Task: estimate the HSE06 result for Ni2Fe3Co2 (space group Imm2).
Answer: density of states within about 0.2 eV of the Fermi level 0.350 states/eV per atom, spin polarisation near the Fermi level -37.75 % and largest spin moment on one atom 3.188 μB

Task: estimate the r²SCAN+D3(BJ) result for ZrHfI4Cl2 (space group C2).
Answer: shortest distance from Hf to its first shell of neighbours 2.512 Å and longest distance from Hf to its first shell of neighbours 2.512 Å

Task: estimate the r²SCAN+D4 result for BiIn2Au (space group R3m) (lattice parameters set to AgIn2Bi values).
Answer: density of states within about 0.2 eV of the Fermi level 0.380 states/eV per atom and mean Fermi velocity 9.644 10⁵ m/s

Q: What does AM05 give for stannite SnCdCu2Se4?
A: The volume is 24.5 Å³/atom.
As measured, it has a volume of 24.26 Å³/atom (diffraction).

Task: estimate the PET-OMAD-S (machine-learned potential) result for Ga5In2PSb6 (space group R3m) (remark: without LO-TO splitting).
Answer: top optical phonon 332 cm-1

Task: estimate the PBEsol result for CdNi6Ta (space group P4/mmm) (-1% equibiaxial strain in (001)).
Answer: volume 12.0 Å³/atom

Task: estimate the HSE06 result for Ga4BP5 (space group R3m).
Answer: volume 18.6 Å³/atom

Task: estimate the vdW-DF-cx result for VBaSSe2 (space group Amm2) (ferromagnetic).
Answer: calculated band gap 0.00 eV

Task: estimate the PBEsol result for Sr3Al2In4 (space group C2/m).
Answer: density of states within about 0.2 eV of the Fermi level 0.405 states/eV per atom, shear modulus (Hill average) 26.42 GPa, Young's modulus (Hill average) 64.77 GPa, Poisson's ratio (Hill average) 0.226, longitudinal speed of sound in a polycrystal 3.819 km/s and transverse speed of sound in a polycrystal 2.273 km/s

Q: What does TM give for Bi4CuPd3Sr2 (space group P-4m2)?
A: The density of states within about 0.2 eV of the Fermi level is 0.456 states/eV per atom.

Task: estimate the LDA result for FePd (space group Pm-3m) (remark: not the ground state).
Answer: net moment 1.67 μB/atom
When FePd (alloy, Fm-3m) is measured, the saturation moment per atom is 1.685 μB (magnetic induction).

Task: estimate the PBEsol result for SnInCuTe4 (space group Imma).
Answer: energy of formation -0.13 eV/atom

Task: estimate the SCAN+rVV10 result for FePt2Co2 (space group Imm2).
Answer: net moment 1.47 μB/atom

Task: estimate the PBEsol result for ZrCu2Cs2Te4 (space group C222).
Answer: onset of strong absorption (10 per μm) 1.747 eV, reflectance at 589 nm 37.26 %, refractive index at 589 nm 3.375, extinction coefficient at 589 nm 1.541, refractive index at 193 nm 1.857 and extinction coefficient at 193 nm 1.845

Q: What does MACE-MPA-0 (machine-learned potential) give for NiLuLiSi (space group F-43m) (lattice parameters set to LiScNiSi values)?
A: The shear modulus (Hill average) is 93.39 GPa, the Young's modulus (Hill average) is 235.7 GPa, the elastic constant C11 is 274.1 GPa, the elastic constant C12 is 110.7 GPa, the elastic constant C44 is 102.1 GPa and the Poisson's ratio (Hill average) is 0.262.

Q: What does HSE06 give for LaIrPd (space group Imma) (+4.5% biaxial strain in the (001) plane)?
A: The volume is 19.7 Å³/atom.